Formula; Space group; System; experiment; Method; Volume [Å³ per atom]
GaInCdSe2Te2; C2; -2.4% uniaxial strain along [001]; -; AM05; 30.7
BiTeF; P63mc; -; -; DFT-r2SCAN; 27.9
hcp Ti; -; -; volume 17.66 Å³/atom (diffraction); MACE-MPA-0 (machine-learned potential); 17.3
WMo3O12; Cm; -2.4% biaxial strain in the (001) plane; -; vdW-DF; 14.9